First-principles data

rutile-type NiF₂ / r2SCAN+U / atomic volume: 11 Å3/atom [expt.: volume = 11.11 Å³/atom (diffraction)]
tetragonal Ti₂V₂Co intermetallic in I4/mmm / DFT-r2SCAN / bulk elastic modulus: 158 GPa
CrMoTe4 in P-6m2 / r2SCAN+rVV10 / enthalpy of formation: -0.3 eV/atom
tetragonal Mo₂MnB₂ (molybdenum manganese boride) in P4/mbm, (201) face / DFT-r2SCAN / WF: 4.6 eV
Mg2Al2Te2Se3 in P-3m1 / DFT-r2SCAN / atomic volume: 27 Å3/atom
orthorhombic Ag₂PbGeS₄ in Ama2, (100) face / DFT-r2SCAN / E_surf: 0.2 J m⁻²
orthorhombic ordered ZnSn₀.₅Si₀.₅N₂ in Pmn2₁ / DFT-HSE06 / enthalpy of formation: -0.4 eV/atom
C4N4S3 in P21/m / DFT-HSE06 / calculated bandgap energy: 3.1 eV
Sn2SeS in P21/m / DFT-HSE06 / calculated bandgap energy: 0.9 eV
Y2O2(CN2) in P63/mmc / DFT-r2SCAN / total magnetic moment per atom: 0.0 μB per atom
hexagonal NaRhO₂ (sodium rhodium oxide) in P6₃/mmc / DFT-HSE06 / calculated minimum direct band gap: 3.21 eV [expt.: NaRhO2 (R-3m): band gap = 1.8 eV (298 K, UV-vis diffuse reflectance)]
Ruddlesden–Popper Na₂La₂Ti₃O₁₀ / DFT-r2SCAN / enthalpy of formation: -3.3 eV/atom
rhombohedral Fe₆Ga intermetallic in R3̄m / PBEsol+DMFT at 600 K with a fixed double counting, paramagnetic / DMFT spectral gap in the paramagnetic state: 0.0 eV / highest DMFT-calculated instantaneous local moment along the quantization axis: 2.55 Bohr magnetons / largest long-lived local moment of the paramagnet along a single axis from dynamical mean-field theory: 2.20 Bohr magnetons
trigonal TiVGeC in P3̄m1, (101̄0) face / DFT-r2SCAN / WF: 4.0 eV
orthorhombic Hg₂ZnS₃ (mercury zinc sulfide) in Cmc2₁, (100) face / DFT-r2SCAN / VBM depth below vacuum: 6.0 eV
orthorhombic ZrTaN₃ (zirconium tantalum nitride) in Pnma / DFT-r2SCAN / atomic volume: 11 Å3/atom
monoclinic Mg₂VCl₆ (magnesium vanadium chloride) in C2/m / r2SCAN+U+rVV10 / shear elastic modulus: 14 GPa / E-modulus: 36 GPa
K2LiGaF6 in Fm-3m / DFT-r2SCAN / enthalpy of formation: -3.1 eV/atom
tetragonal Ag₂BeSiSe₄ in I4̄ / DFT-HSE06 / calculated minimum direct band gap: 2.44 eV
wurtzite-stannite Cu₂CdSiSe₄ / DFT-r2SCAN / enthalpy of formation: -0.5 eV/atom
RbCr3S5 in C2/m / DFT-r2SCAN / enthalpy of formation: -1.2 eV/atom
tetragonal ordered LiIn₀.₅Al₀.₅S₂ in I4̄ / DFT-r2SCAN / density ρ: 2.77 g cm⁻³ / E_hull (compound itself excluded from the hull): 1 meV atom⁻¹ / cohesive energy E_c: 3.92 eV/atom
monoclinic MgAu₂SnS₄ (magnesium gold tin sulfide) in P2 / DFT-r2SCAN / enthalpy of formation: -0.5 eV/atom
hexagonal Zr₆Ni₂₀P₁₃ (zirconium nickel phosphide) in P6̄ / DFT-r2SCAN / bulk elastic modulus: 206 GPa